Computed values

Rh₂BiAsS₂ [P2₁, No. 4] / HSE06 hybrid DFT / calculated band gap 1.11 eV
BaAu [Pnma, No. 62] / r2SCAN+D3(BJ) (remark: doubtful: it includes the strain energy of another functional's geometry) / formation enthalpy -0.77 eV/atom
CoNi₅Al [I4mm, No. 107] / r2SCAN meta-GGA / DOS within ~0.2 eV of EF 0.956 states/eV per atom / spin polarization near EF -65.24 % / maximum site-projected spin moment 1.975 μB
ScTaCo₄Ga₂ [P6̄m2, No. 187] / r2SCAN meta-GGA / calculated band gap 0.00 eV
cubic SrVO₃ [Pm3̄m, No. 221] / WC (remark: doubtful: the k-mesh, or the interpolation on it, may be too coarse) / net magnetization 0.06 μB/atom
Zr₃PtNiCuAl₃ [P6̄, No. 174] / EAM (force field) (remark: without LO-TO splitting) / ω_max(Γ) 322 cm⁻¹
dry ice (carbon dioxide) / rev-vdW-DF2 / volume 14.2 Å³ per atom [experiment: volume 14.82 Å³/atom (150 K, diffraction)]
V₆Pt₇ [R3̄m, No. 166] / PET-OMat-S (machine-learned potential) / formation enthalpy -0.23 eV/atom